Computed values

| compound | space group | case | measured | functional | remark | maximum zone-center phonon frequency (no LO-TO splitting) [cm-1] |
|---|---|---|---|---|---|---|
| D0a NbNi3 | - | +1.6% biaxial strain in the (010) plane | - | DFT (PBEsol) | without LO-TO splitting | 269 |
| F2 K1 O2 | C2/m | - | - | AM05 | doubtful: it relaxed to a cell whose proportions differ from the given one's by over 8%; without LO-TO splitting | 1576 |
| N2 Se1 Zr2 | P63/mmc | at 4 GPa | - | r2SCAN meta-GGA | without LO-TO splitting | 655 |
| bismuth selenobromide | P63mc | +0.75% biaxial strain in the (0001) plane | BiSeBr (Pnma): highest zone-centre phonon 180 cm⁻¹ (film, Raman) | DFT-LDA | without LO-TO splitting | 192 |
| ordered Sc0.5In0.5N | Pmmn | - | - | r2SCAN meta-GGA | without LO-TO splitting | 584 |
| Ti1 Zn1 | P4/nmm | - | - | PET-MAD-S 1.6 (machine-learned potential) | without LO-TO splitting | 255 |
| CaRuNiSi2 | I-4m2 | - | - | DFT (PBEsol) | without LO-TO splitting | 410 |
| ordered In0.2Al0.8Sb | Imm2 | +1.5% biaxial strain in the (001) plane | - | r2SCAN meta-GGA | without LO-TO splitting | 313 |
| F6 In2 Zr1 | P-3m1 | - | - | r²SCAN+rVV10 | without LO-TO splitting | 571 |
| CrVO4-type gallium phosphate | Cmcm | - | - | r²SCAN+D3(BJ) | without LO-TO splitting | 1178 |
| Na2LiTlCl6 | Fm-3m | - | - | DFT (PBEsol) | without LO-TO splitting | 294 |
| Al1 Fe2 Ge1 | Fm-3m | - | - | SevenNet-0 (machine-learned potential) | without LO-TO splitting | 309 |
| Al2 Ga2 N3 Sb1 | P3m1 | at 5 GPa | - | HSE06 hybrid DFT | without LO-TO splitting | 773 |
| ordered NbGe0.75Sn0.25 | Pm | - | - | PET-OMAD-S (machine-learned potential) | without LO-TO splitting | 272 |
| Hf1 Se6 Te2 Zr3 | P3m1 | +0.75% biaxial strain in the (0001) plane | - | r²SCAN+D3(BJ) | without LO-TO splitting | 254 |
| As1 I1 Sn2 | R-3m | - | - | r2SCAN meta-GGA | without LO-TO splitting | 138 |